Computed values

* Ge<sub>3</sub>N<sub>4</sub> (space group I-43d, No. 220): HSE06@PBE calculated smallest direct gap 2.885 eV
* LiBiO3 (space group R-3c), on the lattice of LiNbO3: PBE0@PBE calculated band gap 3.18 eV; vs measured: unstrained LiBiO3 (Pccn): band gap = 1.63 eV
* ordered Al<sub>0.5</sub>Ga<sub>0.5</sub>P (space group P3m1, No. 156): PBEsol (remark: without LO-TO splitting) highest zone-center phonon frequency 436 cm-1
* AsGaSe<sub>2</sub>Te (space group Cm, No. 8): r²SCAN (remark: doubtful: it includes the strain energy of another functional's geometry) formation energy -0.23 eV/atom
* W: rSCAN volume 15.7 Å³/atom; vs measured: volume = 15.85 Å³/atom (298 K, diffraction)
* NaY<sub>2</sub>CuS<sub>4</sub> (space group Cmcm, No. 63): PET-MAD-S 1.6 (machine-learned potential) (remark: without LO-TO splitting) highest zone-center phonon frequency 334 cm-1
* Nb<sub>2</sub>WMoSe<sub>8</sub> (space group Pmm2, No. 25), -1.5% strain applied along the [001] axis: PBE+D3(BJ) volume 20.2 Å³/atom
* SrCaZrTiO6 (space group I-4): rigid-ion Morse (force field) volume 12.7 Å³/atom